## rhombohedral NiO [R-3m, rhombohedral], -2% strain applied along the [11-20] axis
DFT-PBEsol results
maximum spin magnetic moment on a single atom: 1.258 μ_B
E_strain: 1.965 meV atom⁻¹
tension-positive uniaxial stress: -3.517 GPa
experiment: unstrained NiO (rhombohedral, R-3m): ordered moment = 2 μB (for Ni, neutron diffraction)

## FeSbS4 [Cmmm]
DFT-PBE results
maximum spin magnetic moment on a single atom: 1.969 μ_B

## VMn5As4 [Cmc21]
DFT-PBE results
maximum spin magnetic moment on a single atom: 3.120 μ_B

## orthorhombic Ni2AuAgF7 [Imma, orthorhombic]
PBE+U results
maximum spin magnetic moment on a single atom: 1.840 μ_B

## CuF2, 2D form, lattice parameters set to AgF2 values
PBE+U results
maximum spin magnetic moment on a single atom: 0.824 μ_B

## rhombohedral ReMn2AlO6 [R3, rhombohedral]
PBE+U results
maximum spin magnetic moment on a single atom: 4.590 μ_B

## NiF2, sheet
DFT-PBE results
maximum spin magnetic moment on a single atom: 1.700 μ_B

## monoclinic MnZnS2 [Cm, monoclinic]
PBEsol+U results
maximum spin magnetic moment on a single atom: 4.419 μ_B

## rhombohedral AuCrO2 [R-3m, rhombohedral]
PBE0 results
remark: not the ground state
maximum spin magnetic moment on a single atom: 2.905 μ_B

## orthorhombic CsFeS2 [Immm, orthorhombic], +1.5% strain applied along the [010] axis
DFT-r2SCAN results
maximum spin magnetic moment on a single atom: 3.272 μ_B
E_strain: 0.762 meV atom⁻¹
tension-positive uniaxial stress: 0.527 GPa

## orthorhombic AgNiSiO4 [P212121, orthorhombic]
DFT-r2SCAN results
maximum spin magnetic moment on a single atom: 1.760 μ_B

## rhombohedral ordered MnSe0.5Te0.5 [R3m, rhombohedral], magnetic moments reversed on every other (0001) plane
DFT (LDA) results
maximum spin magnetic moment on a single atom: 4.131 μ_B

## rhombohedral CrCo2Cu [R-3m, rhombohedral]
DFT-PBE results
maximum spin magnetic moment on a single atom: 2.030 μ_B

## R-phase BiFeO3
DFT-PBE results
maximum spin magnetic moment on a single atom: 3.701 μ_B
experiment: ordered moment = 3.9 μB (for Fe, give or take 0.2, including the spin that spreads onto neighbouring oxygen, at 5 K, by inelastic neutron scattering, on a single crystal)

## CaVCrO4 [Imma]
DFT-PBEsol results
maximum spin magnetic moment on a single atom: 2.691 μ_B

## YCo2NiSn2 [P-62m]
DFT-PBE results
maximum spin magnetic moment on a single atom: 0.450 μ_B

## CoGeO3 [C2/c], spins ferromagnetic
MS2 results
maximum spin magnetic moment on a single atom: 2.605 μ_B
experiment: CoGeO3 (C2/c): ordered moment = 4.39 μB (single crystal, for Co, 3 K, single-crystal neutron diffraction)

## La3GdO4Br4 [P4mm]
PBE+U results
maximum spin magnetic moment on a single atom: 6.840 μ_B

## tetragonal Ti3VO8 [P-4m2, tetragonal], +3% axial strain along [001] at fixed cross-section
DFT (LDA) results
maximum spin magnetic moment on a single atom: 1.047 μ_B

## rhombohedral CaNiO2 [R-3m, rhombohedral]
DFT-PBE results
maximum spin magnetic moment on a single atom: 1.556 μ_B
hole effective mass (harmonic mean over directions): 0.999 m_e

## monoclinic Ni3SeO6 [P21/c, monoclinic]
DFT-r2SCAN results
maximum spin magnetic moment on a single atom: 1.660 μ_B

## orthorhombic HfVO4 [Cmmm, orthorhombic], +0.8% strain applied along the [100] axis
r²SCAN+rVV10 results
maximum spin magnetic moment on a single atom: 1.013 μ_B

## trigonal AgPbFeF6 [P-31c, trigonal]
DFT-r2SCAN results
maximum spin magnetic moment on a single atom: 4.280 μ_B

## orthorhombic V3NiO4F4 [Ama2, orthorhombic]
PBE+U results
maximum spin magnetic moment on a single atom: 1.890 μ_B